| Compound | Space group | System | experimental value | Method | Result |
|---|---|---|---|---|---|
| Ti₂OsIr | No. 123 | - | - | DFT (r2SCAN) | volume per atom 14.7 A^3/atom |
| La₂Os₂Be₅I | No. 164 | - | - | r²SCAN+rVV10 | ρ 7.68 g/cc; energy relative to competing phases 119 meV per atom; E_coh per atom 5.03 eV/atom; N(EF) 0.37 per eV per atom |
| Y2Te4O11 | C2/c | - | - | DFT (r2SCAN) | bulk modulus B0 61 GPa |
| rubidium hexafluorohafnate(IV) | No. 87 | - | Rb2HfF6 (P-3m1): volume = 17.43 Å³/atom (diffraction) | hybrid DFT (HSE06) | volume per atom 23.5 A^3/atom |
| YNiSi₃ | No. 65 | - | - | DFT (r2SCAN) | ρ 4.74 g/cc; energy relative to competing phases -12 meV per atom; E_coh per atom 5.26 eV/atom; N(EF) 0.24 per eV per atom |
| Mg₂MnCrO₆ | No. 1 | - | - | r²SCAN+U | ρ 4.29 g/cc; energy relative to competing phases 47 meV per atom |
| FeVO₃ | No. 148 | - | - | r²SCAN+U | formation energy -2.12 eV/atom |
| AlBO3 | C2/c | no spin | AlBO3 (R-3c): volume = 7.91 Å³/atom (diffraction) | DFT (PBE) | volume per atom 7.7 A^3/atom |
| Ac₄N₂S₃ | No. 12 | - | - | DFT (r2SCAN) | volume per atom 28.2 A^3/atom |
| MnFe(CN)₆ | No. 225 | - | - | DFT (r2SCAN) | volume per atom 17.2 A^3/atom |
| Sr₂FeO₃F | No. 123 | - | - | r²SCAN+U | maximum magnetic moment on an individual atom 3.78 μB; saturation magnetic polarisation Js 0.00 T; energy by which FM order is favored over the best competing order -328 meV per magnetic atom |
| CsZnAlSe3 | Pm | - | - | DFT (r2SCAN) | ρ 4.42 g/cc; E_coh per atom 3.34 eV/atom |
| MnSnO₄ | No. 18 | - | - | r²SCAN+U | ρ 6.26 g/cc |
| enargite-type copper selenophosphate | - | - | - | DFT (r2SCAN) | ρ 5.47 g/cc; energy relative to competing phases -36 meV per atom; E_coh per atom 3.35 eV/atom |
| IrVO₄ | No. 113 | - | - | DFT (r2SCAN) | maximum magnetic moment on an individual atom 0.44 μB; saturation magnetic polarisation Js 0.00 T; magnitude of the spin polarization at the Fermi level 97 %; energy by which FM order is favored over the best competing order -32 meV per magnetic atom |
| Zn2PN3 | Cmc21 | - | - | a fit to the RPA's screening (on r²SCAN's bands) | screening wave vector 1.47 Å⁻¹ |
| Nb₆Si₂B | No. 189 | - | - | DFT (PBE) | ρ 7.34 g/cc; E_coh per atom 6.86 eV/atom; N(EF) 1.01 per eV per atom |
| RuRh6B3 | P63mc | - | - | DFT (r2SCAN) | volume per atom 11.6 A^3/atom |
| Na₂CuAlP₂ | No. 72 | - | - | DFT (r2SCAN) | ρ 3.08 g/cc; E_coh per atom 3.33 eV/atom |
| Lu₂YZrN₄ | No. 123 | - | - | DFT (r2SCAN) | volume per atom 13.2 A^3/atom |
| nickel(III) oxide hydroxide | No. 164 | - | - | r²SCAN+U | volume per atom 8.5 A^3/atom |
| Ni8O9 | I4/mmm | - | - | r²SCAN+U | formation energy -1.09 eV/atom |
| NiAlSi | No. 139 | - | - | DFT (r2SCAN) | ρ 4.55 g/cc; E_coh per atom 4.70 eV/atom; N(EF) 0.234 per eV per atom |
| Be(OH)2 | P212121 | - | - | an optimally tuned hybrid | theoretical band gap Eg 9.86 eV |